Compound & Space group & System & Method & Result & lab value \\
\hline
trigonal KGeO6I & P312, trigonal & - & PBEsol0 & theoretical E_g (direct) 5.822 eV; Voigt–Reuss–Hill shear modulus 34.45 GPa; E_VRH 88.16 GPa; single-crystal elastic constant C11 216.5 GPa; single-crystal elastic constant C12 95.81 GPa; single-crystal elastic constant C13 19.91 GPa & - \\
tetragonal LaMn2Si2 & I4/mmm, tetragonal & - & DFT (LDA) & net spin moment 0.63 μB per atom & net moment = 0.688 μB/atom (give or take 0.08, the ferromagnetic component of a canted order, at 3 K, by neutron diffraction, on a powder) \\
NaBrF2 & P63/mmc & -1.5% uniaxial strain along [0001], other dimensions held & rSCAN & theoretical band gap 1.89 eV & - \\
rhombohedral LaIrCuZn & R3m, rhombohedral & - & DFT-r2SCAN & Θ_D (elastic) 222.0 K & - \\